According to DFT-PBEsol, CaCu5-type YCo5 (-1.5% equibiaxial strain in (0001)) has a near-Fermi-level density of states (DOS, window half-width ≈ 0.2 eV) of 1.543 states/eV per atom, a spin polarisation near the Fermi level of -74.54 %, a maximum spin magnetic moment on a single atom of 1.439 Bohr magnetons, a strain energy of 4.949 meV per atom and a mean biaxial stress (tension positive) of -4.361 GPa. As measured, unstrained YCo5 (P6/mmm) has an ordered moment of 1.77 μB (for Co, polarized neutron diffraction). According to rev-vdW-DF2, Mo2STe3 in P3m1 (P3m1 ordered phase, 18% dissimilar pairs) has a cell volume per atom of 23.5 Å3/atom. According to DFT-PBE, a 2D sheet of TiSnS2Se2 has a density of states at the Fermi level of 0.217 states/eV per atom. According to WC, tetragonal calcium dichloride (P = 6 GPa) has a directional harmonic mean hole mass ⟨1/mh*⟩⁻¹ of 1.818 m_e. At the PBE+D3(BJ) level, AuGaSeTe in R3m shows a formation energy of -0.08 eV/atom. According to PBEsol+D3, Ga3AlP2Sb2 in Amm2 has a lowest ω_opt(Γ) (< 0 if imaginary) of 41.39 cm⁻¹. At the SevenNet-0 (machine-learned potential) level, Pb4C3Ge in P-4m2 (-2% equibiaxial strain in (001)) (remark: doubtful: it relaxed to a cell whose proportions differ from the given one's by over 8%) shows a strain energy of 3.416 meV per atom and a mean biaxial stress (tension positive) of -1.235 GPa. According to DFT (LDA), GeSi3 in P3m1 ((10-10) plane strained biaxially by +2%, remaining dimensions unchanged) (remark: without LO-TO splitting) has a highest phonon wavenumber at q = 0 (without LO–TO splitting) of 478 cm⁻¹. Experiment gives Si0.75Ge0.25 (diamond-type random alloy, Fd-3m) a highest zone-centre phonon of 502 cm⁻¹ (film, 300 K, Raman scattering). According to DFT-PBE, NbTaZr2Si4 in Pmmm (remark: doubtful: it includes the strain energy of another functional's geometry) has a formation energy of -0.41 eV/atom. At the DFT-PBE level, In3NPAs in Cm (+0.8% uniaxial strain along [001]) shows a longest P bond length in the first coordination shell of 2.589 Å and a mean transverse normal strain of -0.288 %. According to WC, K2TlScBr6 in Fm-3m has a computed Eg of 2.72 eV. According to RPBE, rock-salt lead monoselenide has a G_VRH of 25.43 GPa, a modulus of elasticity (Hill average) of 63.41 GPa, a c11 of 101.1 GPa, a c12 of 12.13 GPa, a c44 of 17.17 GPa and an isotropic Poisson ratio (VRH) of 0.247. When it is measured, the shear modulus is 25.4 GPa, the Young's modulus is 64.3 GPa (polycrystal, resonant ultrasound spectroscopy), the C11 is 124 GPa (300 K), the C12 is 19.8 GPa (rock salt, 195.8 K), the C44 is 15.53 GPa (cubic, single crystal, 298 K) and the Poisson's ratio is 0.291 (isotropic average of measured elastic constants).